| formula | space group | case | experimental value | theory | remark | result |
|---|---|---|---|---|---|---|
| Al$_{4}$N$_{2}$PAs | R3m | - | - | LAK | - | average DOS within approximately ±0.4 eV of the Fermi level 0.063 states/eV per atom |
| MnHgTe$_{2}$ | R$\bar{3}$m | (11$\bar{2}$0) slab, 7.6 Å thick film | - | PBEsol | - | average DOS within approximately ±0.2 eV of the Fermi level 0.544 states/eV per atom; spin polarization near the Fermi level -23.71 %; maximum spin magnetic moment on a single atom 3.469 μB |
| Ni$_{3}$Al | Pmmn | (0 0 1) slab, 12.8 Å thick film | - | HSEsol | - | vacuum work function 4.87 eV |
| Ti$_{5}$B$_{2}$Se | I4/mcm | neutral Se-on-Ti antisite defect (3-fold site), supercell size: 32 atoms | - | r²SCAN | - | average outward relaxation of the first-neighbor shell around the defect 0.197 Å; largest displacement magnitude among host-lattice atoms 0.273 Å |
| ZrOTe | P4/nmm | atomically thin sheet, 1-layer | - | r2SCAN+D3(BJ) | - | cleavage energy E$_{cl}$ 0.42 J/m^2 |
| D019 WIr$_{3}$ | P6$_{3}$/mmc | Ag-for-Ir substitution, 1 out of 18 | - | r2SCAN+SOC | doubtful: it includes the strain energy of another functional's geometry | substitution energy E$_{sub}$ 2.27 eV |
| Ga$_{2}$PSb | P1 | neutral H interstitial defect, 32-atom supercell, elemental reference states | - | r2SCAN+SOC | doubtful: it includes the strain energy of another functional's geometry | formation energy E$_{f}$ 1.76 eV |
| Ti$_{6}$Cu$_{4}$In$_{3}$Pb$_{3}$ | Amm2 | - | - | r2SCAN+rVV10 | doubtful: the cell and its end members may not have kept one structure | mixing energy relative to Ti$_{3}$Cu$_{2}$In$_{3}$ and Ti$_{3}$Cu$_{2}$Pb$_{3}$ in the P$\bar{6}$2m structure -6.058 meV atom⁻¹ |
| ZrTi$_{2}$NbN$_{4}$ | P4mm | Hf-for-Ti substitution (site 1 of 2), 1 out of 8 | - | PBEsol | - | average DOS within approximately ±0.4 eV of the Fermi level 0.420 states/eV per atom |
| ordered In<sub>0.2</sub>Ga<sub>0.2</sub>Al<sub>0.6</sub>P | Cm | - | - | evGW0@r2SCAN | - | theoretical width of the largest electronic gap close to E$_{F}$ 1.763 eV; theoretical highest occupied to lowest unoccupied eigenvalue gap 1.763 eV |
| YTaN2O | Pmc21 | (110) surface, 12.5 Å film | bulk YTaN2O (alloy, Pnma): band gap = 2.1 eV (diffuse reflectance) | HSE06 | - | theoretical minimum direct energy gap 3.545 eV |
| Sc$_{6}$Ge$_{2}$N | Fm$\bar{3}$m | - | - | BEEF-vdW | - | E$_{form}$ -0.78 eV atom⁻¹ |
| Y$_{2}$IrSi$_{2}$ | - | (100)-cut slab, thickness: approx. 13 Å, indexing: ordered cell, substitution: La for outermost Y | - | HISS+SOC | - | average DOS within approximately ±0.2 eV of the Fermi level 0.406 states/eV per atom |
| PdF$_{4}$ | I4$_{1}$md | - | - | PBEsol | doubtful: the cell is unstable against strain in DFT | second-order elastic constant C$_{11}$ 115.6 GPa; second-order elastic constant C$_{12}$ 31.23 GPa; second-order elastic constant C$_{13}$ 32.28 GPa; second-order elastic constant C$_{33}$ 37.01 GPa; second-order elastic constant C$_{44}$ 20.95 GPa |
| CdHgTe$_{2}$ | I$\bar{4}$2d | (1 1 0) slab, 13.8 Å thick film | - | r²SCAN | - | γ$_{surf}$ 0.21 J/m^2 |
| LaScPt$_{2}$Zn | I$\bar{4}$m2 | (1 0 0) slab, 4.1 Å thick film | - | PET-OMAD-S (machine-learned potential) | - | γ$_{surf}$ 1.13 J/m^2 |